Computed values

At the PET-OMat-S (machine-learned potential) level, Ta2WSi2C5 (space group P3m1) shows an elastic constant C44 of 39.85 GPa, a Poisson's ratio (Hill average) of 0.346, a longitudinal speed of sound in a polycrystal of 5.798 km/s, a transverse speed of sound in a polycrystal of 2.812 km/s and an elastic Debye temperature of 405.4 K.
At the EAM (force field) level, TaW7 (space group P4/mmm) shows an elastic constant C44 of 150.2 GPa, a Poisson's ratio (Hill average) of 0.288, a longitudinal speed of sound in a polycrystal of 5.068 km/s, a transverse speed of sound in a polycrystal of 2.763 km/s and an elastic Debye temperature of 363.7 K.
According to MACE-MPA-0 (machine-learned potential), FePt5Zn4 (space group P4/mmm, no. 123) has an elastic constant C44 of 81.50 GPa, a Poisson's ratio (Hill average) of 0.329, a longitudinal speed of sound in a polycrystal of 4.307 km/s, a transverse speed of sound in a polycrystal of 2.173 km/s and an elastic Debye temperature of 297.8 K.
According to MACE-MPA-0 (machine-learned potential), CrTi2 (space group I4/mmm, no. 139) has an elastic constant C44 of 24.56 GPa, a Poisson's ratio (Hill average) of 0.342, a longitudinal speed of sound in a polycrystal of 5.182 km/s, a transverse speed of sound in a polycrystal of 2.542 km/s and an elastic Debye temperature of 346.4 K.
At the SevenNet-l3i5 (machine-learned potential) level, AsNb (space group I41md, no. 109) shows an elastic constant C44 of 73.73 GPa, a Poisson's ratio (Hill average) of 0.323, a longitudinal speed of sound in a polycrystal of 5.917 km/s, a transverse speed of sound in a polycrystal of 3.024 km/s and an elastic Debye temperature of 386.0 K. Experimentally, AsNb (I41md) has a Debye temperature of 450 K (Weyl semimetal phase, single crystal, calorimetric, thermal relaxation calorimetry).
According to PET-OMAD-S (machine-learned potential), Ga5P2As2Sb (space group R3m) has an elastic constant C44 of 31.87 GPa, a Poisson's ratio (Hill average) of 0.267, a Vickers hardness (empirical estimate) of 5.422 GPa, a longitudinal speed of sound in a polycrystal of 4.756 km/s, a transverse speed of sound in a polycrystal of 2.682 km/s and an elastic Debye temperature of 313.7 K.
According to MACE-MPA-0 (machine-learned potential), CsPSr (space group P4/nmm, no. 129) (lattice parameters set to CsCaP values) has an elastic constant C44 of 6.28 GPa, a Poisson's ratio (Hill average) of 0.360, a longitudinal speed of sound in a polycrystal of 3.835 km/s, a transverse speed of sound in a polycrystal of 1.791 km/s and an elastic Debye temperature of 185.3 K.
At the PET-OMAD-S (machine-learned potential) level, Cr2O8PbSr (space group I-4m2, no. 119) shows an elastic constant C44 of 19.34 GPa, a Poisson's ratio (Hill average) of 0.362, a longitudinal speed of sound in a polycrystal of 4.256 km/s, a transverse speed of sound in a polycrystal of 1.981 km/s and an elastic Debye temperature of 267.2 K.
According to PET-OMat-S (machine-learned potential), ordered Ti2Sn0.5Si0.5N (space group P-6m2, no. 187) has an elastic constant C44 of 120.0 GPa, a Poisson's ratio (Hill average) of 0.263, a longitudinal speed of sound in a polycrystal of 7.090 km/s, a transverse speed of sound in a polycrystal of 4.020 km/s and an elastic Debye temperature of 559.6 K.
At the MEAM (force field) level, CoNi3 (space group I4/mmm) shows an elastic constant C44 of 128.7 GPa, a Poisson's ratio (Hill average) of 0.293, a longitudinal speed of sound in a polycrystal of 6.009 km/s, a transverse speed of sound in a polycrystal of 3.253 km/s and an elastic Debye temperature of 486.1 K.
At the PET-OMat-S (machine-learned potential) level, Pb7SSe4Te2 (space group R-3m, no. 166) shows an elastic constant C44 of 34.65 GPa, a Poisson's ratio (Hill average) of 0.287, a longitudinal speed of sound in a polycrystal of 3.046 km/s, a transverse speed of sound in a polycrystal of 1.665 km/s and an elastic Debye temperature of 175.9 K.
According to PBEsol, AsB6P2Sb3 (space group P3m1, no. 156) has an elastic constant C44 of 86.33 GPa, a Poisson's ratio (Hill average) of 0.185, a Vickers hardness (empirical estimate) of 15.12 GPa, a longitudinal speed of sound in a polycrystal of 7.046 km/s, a transverse speed of sound in a polycrystal of 4.380 km/s and an elastic Debye temperature of 582.5 K.